DFT results

* WSiC₂ [P3m1, No. 156], P3m1 ordered phase, 25% dissimilar pairs: r2SCAN formation energy 0.16 eV/atom
* SiO2 [P1], -0.5% biaxial strain in the (001) plane: Vashishta (force field) volume 16.8 Å³/atom; vs measured: unstrained SiO2 (P1): volume = 14.74 Å³/atom (diffraction)
* In₃Au₃Ti₂ [Amm2, No. 38], pressure: 4.5 GPa: PBEsol lattice constant a 4.680 Å, lattice constant b 6.022 Å, lattice constant c 10.03 Å, density 12.12 g/cm³, mean distance to the nearest neighbour 2.821 Å, shortest distance from In to its first shell of neighbours 2.846 Å
* LaAgSTe [P21/c], +1.6% biaxial strain in the (010) plane, other dimensions held: PBE0@PBE calculated smallest direct gap 2.195 eV
* Sc4LiPb [P-6m2]: SevenNet-0 (machine-learned potential) elastic constant C44 7.52 GPa
* rock-salt PbTe [Fm-3m]: r²SCAN+rVV10 bulk modulus 45 GPa; vs measured: bulk modulus = 40.9 GPa (cubic, 302 K)
* TiSi₂TaC₄ [P3m1, No. 156], uniaxially strained by +3% along [0001]: PBE volume 12.4 Å³/atom
* Pb₄Pd [Ccce, No. 68], uniaxially strained by -1% along [010]: PBEsol lattice constant a 6.690 Å, lattice constant b 12.07 Å, lattice constant c 6.640 Å, density 11.58 g/cm³, mean distance to the nearest neighbour 2.866 Å, shortest distance from Pd to its first shell of neighbours 2.866 Å
* NaSi [C2/c]: PBE formation energy -0.02 eV/atom
* 3R-TaS₂, pressure: 1 GPa: r²SCAN+D3(BJ) lattice constant a 3.311 Å, lattice constant c 18.02 Å, density 7.138 g/cm³, mean distance to the nearest neighbour 2.462 Å, shortest distance from Ta to its first shell of neighbours 2.461 Å, longest distance from Ta to its first shell of neighbours 2.464 Å; vs measured: TaS2 (3R, R3m) at ambient pressure: a = 3.32, c = 17.9 Å; TaS2 (phase not stated) at ambient pressure: density = 6.9 g/cm³
* β-Si₃N₄ [P6₃/m, No. 176]: PBEsol volume 10.5 Å³/atom; vs measured: volume = 10.39 Å³/atom (200 K, diffraction)
* NaSb [P63/mmc], started as wurtzite: PBEsol+D3(BJ) (remark: doubtful: it includes the strain energy of another functional's geometry) energy relative to the P21/c structure 749.9 meV/atom